According to r²SCAN, tantalum pentoxide in Pmmn has a cell volume per atom of 13.8 Å^3/atom. Experimentally, Ta2O5 (Pmmm) has a volume of 12.73 Å³/atom (diffraction).